DFT results

The (11-20) surface of SrCuGe in P63/mmc (4.1 Å film) was studied in DFT-r2SCAN, where its calculated E_g equals 0.0 eV.

The (010) surface plane of ordered In0.6Ga0.4P0.8Sb0.2 in No. 8 (4.1 Å film) was studied in DFT-HSE06, where its calculated E_g equals 2.4 eV.

Within DFT-PBEsol, the (100) surface plane of LaCN2F in No. 63 (3.8 Å film) is found to have a calculated E_g of 3.3 eV.

Ca2MgO3 in P-3m1 was studied in sX-LDA, where its calculated E_g equals 5.6 eV.

Within DFT-HSE06, germanium disulfide in No. 43 (remark: doubtful: it relaxed to a cell whose proportions differ from the given one's by over 8%) is found to have a calculated E_g of 3.5 eV. Measurements on GeS2 (amorphous) find an optical gap of 3.2 eV (298 K, approximate).

The (001) surface plane of V2WSi6 in No. 21 (19.1 Å film) was studied in HISS, where its calculated E_g equals 0.0 eV.

Within rev-vdW-DF2, a nanosheet of ordered Zr0.25Ti0.75SSe is found to have a calculated E_g of 0.0 eV.

Within r2SCAN+D3(BJ)-ATM, a nanosheet of alpha-triniobium octabromide (1 layer) is found to have a calculated E_g of 0.0 eV. Experimentally, bulk Nb3Br8 (layer-dimerized low-temperature phase, R-3m) has an optical gap of 0.37 eV (single crystal, FTIR transmission spectroscopy).

Within DFT-HSE06, Ta4NbMo2 in No. 65 is found to have a calculated E_g of 0.0 eV.

Within PBEsol+DMFT, the (010) surface of Ag2NiGaF8 in Cmmm (3.7 Å film) is found to have a calculated E_g of 0.0 eV.

Within HSE12s, the (001) surface of CaMg2Cu2 in C2/m (10.0 Å film) is found to have a calculated E_g of 0.0 eV.

The (100) surface of VW2GeSi5 in Fmm2 (9.0 Å film) was studied in HISS, where its calculated E_g equals 0.0 eV.

The (001) surface plane of BaNCOI in No. 62 (5.9 Å film) was studied in DFT-HSE06, where its calculated E_g equals 5.3 eV.

The (11-20) surface plane of MgHfAs2 in No. 160 (3.8 Å film) was studied in DFT-HSE06, where its calculated E_g equals 1.1 eV.

Within HISS+SOC, YAlN2 in No. 33 is found to have a calculated E_g of 4.1 eV.

Within MS0, Mn3C2 in R-3c is found to have a calculated E_g of 0.0 eV.

A nanosheet of Nb2CSTe in No. 156 (2 layers) was studied in HSE06+D3(BJ), where its calculated E_g equals 0.0 eV.

Within r2SCAN+SOC, the (111) surface plane of Rh3Ga in No. 221 (13.1 Å film) is found to have a calculated E_g of 0.0 eV.

Within HSE12, a (110) slab of YbIr (about 12 Å thick, with Co for the outermost Ir) is found to have a calculated E_g of 0.0 eV.

strontium orthostannate in No. 70 was studied in DD-r2SCANH, where its calculated E_g equals 5.4 eV. When Sr2SnO4 (Cmce) is measured, the optical gap is 4.6 eV (roughly, at an unstated temperature, by optical absorption).

Within DFT-PBEsol, the (11-20) surface plane of WC-type ruthenium monoboride (9.9 Å film) is found to have a calculated E_g of 0.0 eV.

The (100) surface plane of LaRhNiGa2 in No. 129 (6.4 Å film) was studied in r2SCAN+rVV10, where its calculated E_g equals 0.0 eV.

A nanosheet of NbCoTe2 in No. 64 (2 layers) was studied in OFR2, where its calculated E_g equals 0.0 eV.

Within HISS, the (100) surface plane of SrPd2InSi in No. 129 (8.7 Å film) is found to have a calculated E_g of 0.0 eV.

Within r2SCANh, Zn3Cd5Te8 in P1 is found to have a calculated E_g of 1.9 eV.

Within DFT-PBEsol, the (010) surface plane of BaAu2SnS4 in No. 23 (7.7 Å film) is found to have a calculated E_g of 1.9 eV.

The (100) surface of AgCu2Al4 in I4mm (6.9 Å film) was studied in DFT-HSE06, where its calculated E_g equals 0.0 eV.

Within DFT-PBEsol, Mn6Ge2P in No. 189 (remark: doubtful: it relaxed to a cell whose proportions differ from the given one's by over 8%) is found to have a calculated E_g of 0.0 eV.

TiNi5 in No. 216 was studied in DFT-HSE06, where its calculated E_g equals 0.0 eV.

Within DFT-HSE06, the (111) surface plane of Sc2Ni6B in No. 225 (8.6 Å film) is found to have a calculated E_g of 0.0 eV.

A nanosheet of H4Al2Si2O9 in No. 1 (1 layer) was studied in HSE06+D3, where its calculated E_g equals 5.8 eV.

Within DFT-HSE06, the (11-20) surface plane of Ti2Ru4PtAl3 in No. 160 (4.3 Å film) is found to have a calculated E_g of 0.0 eV.